Simulation summary

hexagonal ZnIn2S4 (space group P-3m1) by HSE06+D3 => computed lowest direct bandgap 1.161 eV, m_h* (harmonic average over directions) 2.749 m0; vs experiment: ZnIn2S4 (P63mc): band gap 2.46 eV (powder, diffuse reflectance)
PdZrGe (space group P6₃mc, #186) by LDA (remark: doubtful: it includes the strain energy of another functional's geometry) => ΔE (vs. Pnma phase) 96.16 meV per atom
NbMoPt6 (space group P4/mmm), -0.5% biaxial strain in the (001) plane by GGA-PBEsol => out-of-plane strain ε_⊥ for the (001) orientation 0.569 %
Ni₃Co₄Pt (space group P3m1, #156) by LDA => net spin moment 1.07 μB per atom